According to MACE-MPA-0+D3(BJ) (machine-learned potential), monoclinic GaTe has a cell volume per atom of 29.3 Å³ per atom. In experiments on it, the volume is 29.94 Å³/atom (diffraction).
According to DFT-PBE, cubic CaO3Ru has a cell volume per atom of 12.0 Å³ per atom. Measurements on CaO3Ru (Pnma) find a volume of 11.29 Å³/atom (diffraction).
At the MACE-MPA-0+D3(BJ) (machine-learned potential) level, HfZrN2O (Cm) shows a cell volume per atom of 12.0 Å³ per atom.
At the DFT-PBEsol level, barium calcium tungsten oxide (Ba2CaWO6) (I4/m, #87) shows a cell volume per atom of 14.5 Å³ per atom. Experimentally, it has a volume of 14.81 Å³/atom (diffraction).
According to PET-OMAD-S (machine-learned potential), the La-Ga compound LaGa2 (P6/mmm, #191) has a cell volume per atom of 23.0 Å³ per atom. In the lab, it shows a volume of 23.71 Å³/atom (diffraction).
According to DFT-PBEsol, cesium rubidium silver iodide (CsRbAg4I6) (Amm2, #38) has a cell volume per atom of 37.9 Å³ per atom.
According to DFT-PBEsol, Ga3AsSb2 (I-4m2) has a cell volume per atom of 26.6 Å³ per atom.
According to DFT-PBEsol, AsGa2InP2 (Cc, #9) has a cell volume per atom of 22.5 Å³ per atom.